First-principles data

When a sheet of HfSnS₄ is calculated with optB88-vdW, the calculated E_gap is 0.26 eV.
When monoclinic HfZrO₄ (#7) ((100) biaxial strain, ε = +1%) is calculated with GGA-PBE (remark: doubtful), the me* is 2.05 mₑ.
When monoclinic Al₄B₃P₇ (#8) ((001) biaxial strain, ε = -0.5%) is calculated with GGA-PBE, the V/N is 16.4 A^3/atom.
We ran optB88-vdW on hexagonal Ga₂BiBr (#187) (same cell size and shape as Ga₂BiI) and found that its calculated E_gap is 0.00 eV.
Experiment gives unstrained Ni6BSi2 (Fe2P type (C22), P-62m) a = 6.105, c = 2.875 Å. We ran GGA-PBEsol on hexagonal Ni₆BSi₂ (#189) ((101̄0) biaxial strain, ε = +0.8%) and found that its c lattice constant is 2.836 angstrom, its ρ is 7.673 g/cm³, its mean nearest-neighbour distance is 2.212 angstrom, its shortest Si–neighbor distance in the first coordination shell is 2.325 angstrom, its d_max from Si to its first coordination shell is 2.367 angstrom and its strain component in the direction normal to (101̄0) is -0.848 %.
When rhombohedral CdPbSSe (#160) ((101̄0) biaxial strain, ε = -2%) is calculated with revPBE, the calculated minimum direct energy gap is 0.923 eV.
We ran r²SCAN on tetragonal Li₂MgZrO₄ (#119) (uniaxial [001] strain of +1.6%, laterally clamped) and found that its mean nearest-neighbour distance is 2.098 angstrom, its shortest Li–neighbor distance in the first coordination shell is 2.109 angstrom and its d_max from Li to its first coordination shell is 2.413 angstrom.
When MnCoPd2 (Pmmm) (+1.2% biaxial strain in the (100) plane) is calculated with GGA-PBE, the d_max from Mn to its first coordination shell is 2.766 angstrom and the strain component in the direction normal to (100) is -0.842 %.
When unstrained SnO2 (P42/mnm) is measured, the volume is 11.91 Å³/atom (diffraction). We ran r²SCAN on rutile SnO₂ ((110) biaxial strain, ε = +1%) and found that its V/N is 12.3 A^3/atom.
We ran r2SCAN+rVV10 on Pt2Co2SiPd3 (Pm) (remark: doubtful: it includes the strain energy of another functional's geometry) and found that its E_form is -0.15 eV per atom.
We ran GGA-PBEsol on In2GaAs2Sb (Cm) and found that its calculated E_gap is 0.00 eV.
We ran GGA-PBEsol on orthorhombic Cu₃TaAs₂I₂ (#35) ((010) biaxial strain, ε = +1.5%) and found that its lattice constant a is 8.192 angstrom, its cell length b is 8.068 angstrom, its c lattice constant is 5.886 angstrom, its ρ is 6.618 g/cm³, its mean nearest-neighbour distance is 2.461 angstrom and its shortest Cu–neighbor distance in the first coordination shell is 2.389 angstrom.
In the lab, unstrained Na3Sb (P63/mmc) shows a volume of 29.48 Å³/atom (diffraction). We ran RPBE on hexagonal Na₃Sb ((0001) biaxial strain, ε = +0.8%) and found that its V/N is 31.5 A^3/atom.
When HgZnS2 (R3m) (on the lattice of HgZnSe2) is calculated with DFT-LDA (remark: without LO-TO splitting), the highest-frequency Γ mode without LO–TO splitting is 270 cm^-1.
We ran PET-OMat-S+D3(BJ) (machine-learned potential) on orthorhombic perovskite BaPbO₃ (ε_[100] = -1.5%, uniaxial) and found that its E_strained − E_unstrained is 1.728 meV atom⁻¹ and its uniaxial stress (tension positive) is -2.311 GPa.
When orthorhombic Zn₄Se₂TeS (#25) is calculated with Stillinger-Weber (force field), the V/N is 23.6 A^3/atom.
When orthorhombic Pb₃Si₅ (#25) is calculated with GGA-PBE, the E_form is 0.37 eV per atom.
We ran GFN1-xTB (tight binding) on rhombohedral Sn₃Si₄Ge₇ (#160) ((0001) biaxial strain, ε = +0.5%) and found that its E_strained − E_unstrained is 0.459 meV atom⁻¹ and its average of the two in-plane principal stresses (tension taken as positive) is 0.619 GPa.
When TaNbC2 (Cm) is calculated with GGA-PBE, the shortest C–neighbor distance in the first coordination shell is 2.224 angstrom and the d_max from C to its first coordination shell is 2.258 angstrom.
When Ti2Ni2InP (R3m) is calculated with GGA-PBE, the modulus of rigidity (Hill average) is 64.93 GPa, the VRH Young's modulus is 167.7 GPa, the elastic stiffness constant C11 is 218.2 GPa, the elastic stiffness constant C12 is 94.01 GPa and the elastic stiffness constant C13 is 88.36 GPa.
We ran DFT-LDA on trigonal InGa₃Se₃S (#156) ((0001) biaxial strain, ε = +1.2%) and found that its me* is 0.07 mₑ.
When monoclinic Ga₃AsP₂O₁₂ (#5) ((100) biaxial strain, ε = +1.6%) is calculated with r²SCAN, the static k value is 5.6.
When orthorhombic In₅Al₂PAs₆ (#44) is calculated with PET-OMat-S+D3(BJ) (machine-learned potential) (remark: without LO-TO splitting), the highest-frequency Γ mode without LO–TO splitting is 357 cm^-1.
When hexagonal Ti₂InN (#194) (ε_[112̄0] = -0.75%, uniaxial) is calculated with GGA-PBEsol, the V/N is 14.0 A^3/atom.